Computed values

r²SCAN0 predicts that CsAg₅Te₃ (P4₂/mnm, tetragonal) has a calculated least direct gap of 1.55 eV. PBE+U gives olivine-type lithium nickel phosphate (remark: in its own antiferromagnetic order) a magnetic moment of 0.0 μB/atom. MACE-MPA-0 (a learned potential that was trained on PBE), at its own relaxed structure and not DFT's gives Fe₂MnSi (Fm3̄m, cubic) a volume of 11 Å³/atom. When it is measured, the volume is 10.92 Å³/atom (diffraction). r2SCAN predicts that Ru2MnGe (Fm-3m) has a spin moment of Mn of 3.40 μB. When it is measured, the ordered moment is 3.8 μB (for Mn, neutron diffraction). HSE06 gives strontium hexaboride (Pm3̄m, cubic) a calculated least direct gap of 0.44 eV. In the lab, it shows a band gap of 1.15 eV (cubic hexaboride, single crystal, ARPES). rev-vdW-DF2 gives manganese tungstate (P2/c, monoclinic) a calculated least direct gap of 1.30 eV. G0W0@r²SCAN predicts that orthorhombic praseodymium scandate (structure relaxed at the r²SCAN level) (remark: 4f levels left out) has a calculated least direct gap of 6.83 eV. When PrScO3 (Pnma) is measured, the band gap is 4.74 eV. LAK gives Li₂ZnSnSe₄ (Pc, monoclinic) a lattice constant a of 6.838 Å, a lattice constant b of 7.172 Å, a lattice constant c of 10.872 Å and a cell angle β of 128.89 degrees. In the lab, it shows a = 6.685, b = 7.03 Å (single crystal, 296 K, single-crystal X-ray diffraction, on the paper's own axes). HSEsol gives ZnCr2O4 (Fd-3m) (remark: the highest polar mode's) a TO phonon at Γ of 630 cm⁻¹. vdW-DF2 gives MgNi3C (Pm-3m) a lattice constant a of 3.902 Å. Experiment gives it a = 3.806 Å (cubic antiperovskite, powder). optB88-vdW predicts that rock salt chromium nitride (Fm3̄m, cubic) (remark: in the listed cell's axes, as a mean over any domains of the calculated Pmmn structure) has an elastic constant C11 of 555 GPa, an elastic constant C12 of 106 GPa, an elastic constant C13 of 106 GPa, an elastic constant C33 of 555 GPa, an elastic constant C44 of 123 GPa and an elastic constant C66 of 123 GPa. Experimentally, CrN (Fm-3m) has a C11 of 540 GPa (film, X-ray diffraction strain analysis of a polycrystalline coating). MS2 gives chromium(III) sulfate (R3̄, rhombohedral) (remark: in its own antiferromagnetic order) a magnetic moment of 0.0 μB/atom. revPBE+D3 predicts that gupeiite (triiron silicide) has a magnetic moment of 1.2 μB/atom. In experiments on it, the saturation moment per atom is 1.27 μB (D0_3, 6.5 K, bulk, prepared at 800 C). r²SCAN0 gives rock salt strontium sulfide a calculated least direct gap of 4.95 eV. When it is measured, the smallest direct gap is 4.83 eV (NaCl type, single crystal, 2 K, direct gap at X point). r²SCAN+D3 predicts that YIG (Ia3̄d, cubic) has a formation energy of -2.6 eV/atom. Experimentally, Y3Fe5O12 (Ia-3d) has a formation enthalpy of -4980 kJ/mol (cubic garnet, powder, 298 K, oxide melt drop solution calorimetry). r2SCAN predicts that brucite magnesium hydroxide (P3̄m1, trigonal) has a calculated band gap of 5.2 eV.